When SmNaP2S6 (P2_1/c, no. 14) is calculated with DFT (r2SCAN), the volume is 22.3 Å³/atom. In the lab, SmNaP2S6 (P21/c) shows a volume of 21.80 Å³/atom (diffraction).